Computed values

Formula	Space group	Case	Method	Remark	Result	observed
cubic LaH$_{2}$	-	-	BEEF-vdW	-	volume 15.3 Å³ per atom	volume 15.17 Å³/atom (diffraction)
LiTiPtAl	F-43m	-	DFT (PBEsol)	without LO-TO splitting	highest zone-center phonon frequency 443 cm⁻¹	-
AgGa2SbSe2	I-4m2	-	DFT (r2SCAN)	-	volume 26.4 Å³ per atom	-
Cd2MnI5Cl	Cm	-	rVV10	-	volume 34.1 Å³ per atom	-
LuGeBi	Cmcm	lattice parameters set to YGeBi values	DFT (PBEsol)	-	mean distance to the nearest neighbour 2.934 Å; mean distance from the Lu site to its 12 nearest neighbours 3.281 Å	-
TiZr2Se3S3	P1	-	MACE-MPA-0+D3(BJ) (machine-learned potential)	-	formation energy -1.41 eV per atom	-
Ga$_{3}$AlP$_{2}$As$_{2}$	Fmm2	+3.6% shear deformation between [010] and [001]	DFT (r2SCAN)	-	lowest optical phonon at the zone centre (negative if imaginary) 98.61 cm⁻¹; mean electronic relative permittivity 9.635; long-wavelength refractive index (mean over directions) 3.104	-
ordered Ge$_{1.5}$Si$_{1.5}$C	Pmm2	P = 4.5 GPa	DFT (r2SCAN)	without LO-TO splitting	highest zone-center phonon frequency 656 cm⁻¹	-
B5N3PAs	Imm2	+2.25% shear strain between [001] and [100]	BLYP	-	calculated band gap 0.65 eV	-
Ti$_{2}$N	P$\bar{3}$m1	-	DFT (PBEsol)	-	formation energy -1.41 eV per atom	Ti2N (P42/mnm): formation enthalpy -397.4 kJ/mol, or -1.373 eV/atom (handbook value quoted as experimental)
K$_{3}$P	P6/mmm	-	DFT (r2SCAN)	-	formation energy -0.28 eV per atom	-
MgGa$_{2}$Se$_{2}$Te$_{2}$	C2	ε$_{biax}$ = +2% in the (100) plane, all other strains zero	DFT (r2SCAN)	-	lowest optical phonon at the zone centre (negative if imaginary) 62.52 cm⁻¹; mean electronic relative permittivity 6.618; long-wavelength refractive index (mean over directions) 2.572	-